YTaO4 (P-4m2) / DFT (PBEsol) / E_form: -3.17 eV per atom; vs experiment: YTaO4 (M' monoclinic, P2/c): formation enthalpy = -2067 kJ/mol (powder, 298 K, oxide melt solution calorimetry with literature oxide enthalpies)
LiSbSe2, sheet, +2% biaxial strain in its plane / DFT (PBEsol) (remark: doubtful) / vacuum work function: 4.80 eV
Zr3HfO8 (Amm2), +1% (010) biaxial strain / DFT (r2SCAN) / volume per atom: 11.4 Å^3/atom
AlPt2Ti2P (R3m) / DFT (PBEsol) (remark: doubtful: it includes the strain energy of another functional's geometry) / E_form: -0.88 eV per atom
Rb2Pd3Se4 (Fddd) / MACE-MPA-0 (machine-learned potential) / volume per atom: 28.1 Å^3/atom
Ge2SiN4 (Cc), -3% (010) biaxial strain / DFT (PBEsol) (remark: doubtful) / mh* (harmonic average over directions): 1.181 m_0 / E_strained − E_unstrained: 29.52 meV/atom
Al2CoMo (P4/mmm) / DFT (PBE) / frequency of the lowest Γ-point optical mode (negative values denote imaginary frequencies): 132.3 1/cm
SnGeSeTe (Pm), shear strain of +3.6% between the [100] and [010] directions / rev-vdW-DF2 / mh* (harmonic average over directions): 0.358 m_0 / E_strained − E_unstrained: 4.129 meV/atom / shear component of the stress tensor: 1.321 GPa
CaBaSb4O12 (P-31m) / DFT (PBEsol) / volume per atom: 14.6 Å^3/atom
Al4Ni3 (C2/m), +1.2% (100) biaxial strain / EAM (force field) / E_strained − E_unstrained: 2.272 meV/atom / average in-plane stress (σxx + σyy)/2 (tensile > 0): 2.119 GPa
AlGaN2 (P3m1) / DFT (PBEsol) / density: 4.740 g/cc / mean nearest-neighbor separation: 1.911 Å / length of lattice vector a: 3.147 Å / lattice parameter c: 15.28 Å / ⟨dNN⟩ (Al site, 4-fold coordination): 1.905 Å
HfGeSi4N8 (Pm), -1.2% (001) biaxial strain / GFN1-xTB (tight binding) (remark: doubtful) / CBM effective mass: 3.24 m_0
NaCs5Se3 (P-62m), same cell size and shape as Rb5NaSe3 / DFT (PBE) / calculated Eg^dir: 1.310 eV
CrAuTe2 (P-3m1) / DFT (PBE) / density of states within about 0.2 eV of the Fermi energy: 0.354 states/eV per atom / mean magnitude of the group velocity on the Fermi surface: 5.222 10⁵ m/s / spin polarization near EF: 29.65 % / largest on-site spin moment: 3.220 Bohr magnetons
Al3P2As (P3m1) / DFT (PBE) / frequency of the lowest Γ-point optical mode (negative values denote imaginary frequencies): 78.50 1/cm
MoNbTi2S8 (C2/m) / DFT (PBEsol) / volume per atom: 18.0 Å^3/atom
In8Te3Se3S2 (P3m1), shear strain of +1.5% between the [1-100] and [0001] directions / PBE+D3(BJ) / E_strained − E_unstrained: 0.204 meV/atom / shear component of the stress tensor: 0.143 GPa
SnHfSr2O6 (C2/m), +1% (001) biaxial strain / DFT (PBE) / length of lattice vector a: 10.12 Å / b lattice parameter: 5.860 Å / lattice parameter c: 5.810 Å / density: 6.766 g/cc / mean nearest-neighbor separation: 2.177 Å / shortest Hf nearest-neighbour distance: 2.087 Å
ZnPtNb4 (C2/m) / DFT (LDA) / density of states within about 0.2 eV of the Fermi energy: 0.867 states/eV per atom
cristobalite-type BPO4 (I-4), +0.5% [100] uniaxial strain / GW (G0W0@PBEsol) / calculated Eg^dir: 10.81 eV
ZnLiCsF4 (P4/mmm), external pressure of 8 GPa / HSE06@PBE / calculated Eg: 6.44 eV
Al3B5Sb8 (Pm) / DFT (LDA) / E_form: 0.47 eV per atom
Ti3SnPb2O9 (P4/mmm) / MACE-MPA-0 (machine-learned potential) (remark: without LO-TO splitting) / highest phonon wavenumber at q = 0 (without LO–TO splitting): 675 1/cm
PbCdAs2 (P-4m2), external pressure of 4 GPa / DFT (PBE) / length of lattice vector a: 4.357 Å / lattice parameter c: 6.069 Å / density: 6.766 g/cc / mean nearest-neighbor separation: 2.629 Å / shortest As nearest-neighbour distance: 2.602 Å / longest As bond length in the first coordination shell: 2.710 Å